[LDA] ordered Al0.5Ga0.5InO3 (space group R3): calculated band gap = 2.16 eV
[revPBE] SnPb3S4 (space group Pm-3m): calculated band gap = 0.00 eV
[PBEsol] TiSiC2 (space group R3m), neutral carbon monovacancy (next to 1 Si and 3 Ti), 28-atom simulation cell: mean outward shift of the defect site's first shell of neighbours = -0.027 Å, largest shift of a host atom = 0.145 Å
[optB86b-vdW] Ag5Cu2Al5 (space group P3m1): density of states within about 0.4 eV of the Fermi level = 0.355 states/eV per atom
[PBE] PdNi (100) surface (space group C2/m), thickness t = 13.0 Å: magnetic moment = 0.56 μB per atom
[PET-OMAD-S+D3(BJ) (machine-learned potential)] CsCl-type CsBr (space group Pm-3m), (110) surface, 15.0 Å film: surface energy = 0.31 J/m²
[PBE+D3(BJ)] Li3Al2 (0001) surface (space group R-3m), thickness t = 4.7 Å: calculated band gap = 0.00 eV
[PBE] ordered HfGe0.5Si1.5 (100) surface (space group C2), thickness t = 6.6 Å: density of states within about 0.2 eV of the Fermi level = 0.522 states/eV per atom
[r²SCAN] beta-Sn3N4 (0001) surface (space group P6_3/m), thickness t = 3.4 Å: electron affinity = 4.75 eV
[HSE03] Y2Hf2O7 (010) surface (space group C2/m), thickness t = 4.7 Å: calculated band gap = 4.24 eV
[LDA] LiSbO2 (space group P4mm) (remark: doubtful: it relaxed to a cell whose proportions differ from the given one's by over 8%): volume = 13.2 Å³ per atom
[PBEsol] YNbO4 (space group P2/c): calculated band gap = 3.39 eV; vs experiment: YNbO4 (C2/c): band gap = 4.1 eV (powder, absorption edge and luminescence excitation)
[PET-MAD-S 1.6 (machine-learned potential)] Cr2Tl (space group I4/mmm), neutral thallium monovacancy, 27-site supercell, μ_Tl at the Tl-rich limit: formation energy = -0.17 eV
[PBE+D3(BJ)] Hg2PI (space group R3m), 2D form, 3L (remark: doubtful): work function = 3.63 eV
[PBE+D3(BJ)] ordered Sb2S1.5Te1.5 (space group Cm): mean spacing of the layers = 9.547 Å
[PBEsol] CaPtGa (010) surface (space group Pnma), thickness t = 6.6 Å (remark: doubtful): density of states within about 0.2 eV of the Fermi level = 0.493 states/eV per atom
[r²SCAN] TaSTe (space group R3m), 2D form, 2L (remark: doubtful): work function = 4.21 eV
[PBEsol] ordered Hf0.5Ti0.5O2 (001) surface (space group C2/m), thickness t = 12.9 Å: calculated band gap = 3.16 eV; vs experiment: Hf0.5Ti0.5O2 (orthorhombic, Pbcn): optical gap = 3.42 eV (film, as deposited, indirect allowed transition, XPS Hf:Ti 0.48:0.52, optical absorption)
[r²SCAN] Al5P2As2Sb (space group Imm2), Si substituting for P (site 1 of 2), 1 in 6: lattice constant a = 4.001 Å, lattice constant b = 4.010 Å, lattice constant c = 28.98 Å, mean distance from the doped site to its 4 nearest neighbours = 2.418 Å, change in volume per atom = 0.771 %
[r²SCAN] PbGe7 (space group P3m1), phosphorus on the germanium site (site 1 of 7), site fraction 1/28: density of states within about 0.4 eV of the Fermi level = 0.182 states/eV per atom
[PBE] zincblende MgSe: highest zone-centre vibration of the computed cell = 308.8 cm⁻¹
[rev-vdW-DF2] beta-TiCl3 (space group P63/mcm), Zr substituting for Ti, 1 in 6: net spin moment of the cell = 0.736 μB, largest spin moment on one atom = 0.148 μB
[r²SCAN] Cu2Al3 (space group P-3m1), indium on the copper site, site fraction 1/12: lattice constant a = 4.135 Å, lattice constant c = 5.117 Å, mean distance from the doped site to its 11 nearest neighbours = 2.818 Å, change in volume per atom = 4.292 %
[PET-OMAD-S+D3(BJ) (machine-learned potential)] InGaAlP3 (11-20) surface (space group P3m1), thickness t = 6.0 Å: surface energy = 1.12 J/m²